First-principles data

As measured, TiO2 (Pbcn) has a band gap of 3.18 eV (powder, nanostructure, valence-loss EELS and UV-VIS diffuse reflectance). We ran HSE on TiO2-II [No. 60] and found that its theoretical bandgap is 4.22 eV. In the lab, GeTe (R3m) shows a cohesive energy of 589 kJ/mol, or 3.05 eV per atom (heats of formation). In the lab, GeTe (rhombohedral, R3m) shows a density of 6.19 g/cm³. When GeTe [No. 186] is calculated with r2SCAN+rVV10, the density is 5.69 g/cm³, the cohesive energy of the solid is 3.28 eV atom⁻¹ and the total DOS at the Fermi energy is 0.07 per eV per atom.